ZrNb2Pt intermetallic (Ama2, no. 40)
functional: HSE06
theoretical energy band gap: 0.0 eV

Pb4CdS3Se2 (R3m)
functional: LAK
theoretical energy band gap: 1.2 eV

Ba2CoPO6 (Fm-3m), on the lattice of Sr2CoPO6
functional: MS-B86bl
theoretical energy band gap: 0.0 eV

Co4CuSe8 (cobalt copper selenide) (F-43m, no. 216)
functional: SCAN
theoretical energy band gap: 0.0 eV

GeSi4C4Sn (Cm, no. 8)
functional: LAK
theoretical energy band gap: 0.0 eV

1T-TiS2 (P-3m1), +4.5% shear strain between [1-100] and [11-20]
functional: LDA
theoretical energy band gap: 0.0 eV
experiment: unstrained TiS2 (1T, P-3m1): band gap = 0.17 eV

C2Cl16Si6 (P-1, no. 2), P = 4.5 GPa
functional: HSE06+D3(BJ)
theoretical energy band gap: 5.7 eV

CaSrTi2O6 (I-42m), at 4 GPa
functional: GW (G0W0 from HSE06)
theoretical energy band gap: 4.2 eV

Zn3N2 (Fmmm), -3.6% uniaxial strain along [001], other dimensions held
functional: r2SCAN
theoretical energy band gap: 0.0 eV
experiment: Zn3N2 (Ia-3): optical gap = 1.25 eV (film, optical transmission)

CaLiGa3 intermetallic (I-4m2, no. 119), -3% uniaxial strain parallel to [100]
functional: HSE06
theoretical energy band gap: 0.0 eV

CaH2 (calcium hydride) (Fm-3m, no. 225)
functional: r2SCAN0
theoretical energy band gap: 2.0 eV

Li2BaNb2O7 (lithium barium niobium oxide) (I4/mmm, no. 139)
functional: HSE06
theoretical energy band gap: 3.0 eV

WAlO4 (tungsten aluminum oxide) (C2/m, no. 12), ε_biax = +3% in the (100) plane, all other strains zero
functional: DD-r2SCANH
theoretical energy band gap: 2.6 eV

TiNb5NiPt intermetallic (Pmm2, no. 25), biaxially strained by +0.75% in the (100) plane
functional: HISS+SOC
theoretical energy band gap: 0.0 eV

Fe3Co3Cu4 intermetallic (P3m1, no. 156), at the lattice parameters of Fe3Co3Pd4
functional: HSE06
theoretical energy band gap: 0.0 eV

Ba3HfSnO7 (I4mm)
functional: GW (G0W0 from r2SCAN)
theoretical energy band gap: 4.7 eV